[PBEsol+D3(BJ)] CuMgSbBr [P4/mmm] (remark: doubtful: it includes the strain energy of another functional's geometry): enthalpy of formation = -0.21 eV per atom
[DFT (LDA)] Ba₄ICl₇ [Pm]: enthalpy of formation = -2.74 eV per atom
[DFT (PBEsol)] TiZr₂N₃ [Immm]: enthalpy of formation = -2.13 eV per atom
[PBE+D3(BJ)] PbSiP₂ [R3m]: enthalpy of formation = 0.09 eV per atom
[RPBE] WTiLi₂O₆ [R3] (remark: doubtful: it includes the strain energy of another functional's geometry): enthalpy of formation = -2.37 eV per atom
[SevenNet-l3i5 (machine-learned potential)] GaAgNi₈Zr₂ [R3m]: enthalpy of formation = -0.42 eV per atom
[DFT (PBEsol)] PtSi [P2₁3]: enthalpy of formation = -0.54 eV per atom; vs measured: PtSi (Pnma): formation enthalpy = -0.62 eV/atom (298.15 K)
[PET-OMat-S (machine-learned potential)] Au₂BaSe₂ [I4/mmm]: enthalpy of formation = -0.65 eV per atom
[DFT (PBE)] Al4P2AsSb [R3m]: enthalpy of formation = -0.42 eV per atom
[PBEsol+D3(BJ)] CdF2 [P42/mnm]: enthalpy of formation = -2.16 eV per atom; vs measured: CdF2 (Fm-3m): formation enthalpy = -164.9 kcal/mol (298 K)
[PBE+U] MnNiSnO4 [Imma]: enthalpy of formation = -1.75 eV per atom
[DFT (r2SCAN)] Sb2AlP2As [P3m1]: enthalpy of formation = -0.07 eV per atom
[MACE-MPA-0 (machine-learned potential)] Fe2PdNiB4 [Pm]: enthalpy of formation = -0.16 eV per atom
[DFT (r2SCAN)] Ti₃ZrN₄ [Pm3̄m]: enthalpy of formation = -1.88 eV per atom
[DFT (PBEsol)] Au₇Cr [Fm3̄m]: enthalpy of formation = 0.06 eV per atom
[DFT (PBE)] Sn₃FeSc₂Mg [Pnma]: enthalpy of formation = -0.27 eV per atom
[PET-OMAD-S (machine-learned potential)] CuAsSe₂ [I4̄2d]: enthalpy of formation = 0.02 eV per atom; vs measured: CuAsSe2 (phase not stated): formation enthalpy = -73.8 kJ/mol, or -0.191 eV/atom (298 K, EMF)
[DFT (r2SCAN)] CrMnSe2 [Imm2] (remark: doubtful: it includes the strain energy of another functional's geometry): enthalpy of formation = -0.72 eV per atom
[r²SCAN+rVV10] 3R-MoSSe [R3m]: enthalpy of formation = -0.90 eV per atom
[rev-vdW-DF2] Al₃B₃N₅Sb [P3m1]: enthalpy of formation = -0.19 eV per atom
[DFT (PBE)] Cs₂SeBr₆ [Fm3̄m]: enthalpy of formation = -1.08 eV per atom
[WC] Cd₃Mg₅Te₈ [P222]: enthalpy of formation = -0.61 eV per atom
[DFT (PBE)] Ti₂Ge₂SeS [P4mm] (remark: doubtful: it includes the strain energy of another functional's geometry): enthalpy of formation = -0.77 eV per atom
[PBE+U] NiK₂RbF₆ [I4/m]: enthalpy of formation = -2.63 eV per atom
[MACE-MPA-0 (machine-learned potential)] Lu2Ga2AlN5 [I4mm]: enthalpy of formation = -0.93 eV per atom
[SevenNet-0 (machine-learned potential)] CdV₃N [Pm3̄m]: enthalpy of formation = -0.45 eV per atom
[PBE+D3] Ga₃InS₄ [P3m1] (remark: doubtful: it includes the strain energy of another functional's geometry): enthalpy of formation = -0.72 eV per atom
[DFT (PBEsol)] NbVRb₂O₆ [Fm3̄m]: enthalpy of formation = -2.33 eV per atom
[DFT (LDA)] Zn₂HgO₃ [R3] (remark: doubtful: it includes the strain energy of another functional's geometry): enthalpy of formation = -1.20 eV per atom
[DFT (PBEsol)] BaMoS4 [I41/a]: enthalpy of formation = -0.99 eV per atom
[MACE-MPA-0+D3(BJ) (machine-learned potential)] Sn₂SrCaO₆ [Fm3̄m]: enthalpy of formation = -2.41 eV per atom
[DFT (PBE)] Co₂RuSi₆ [Immm] (remark: doubtful: it includes the strain energy of another functional's geometry): enthalpy of formation = -0.37 eV per atom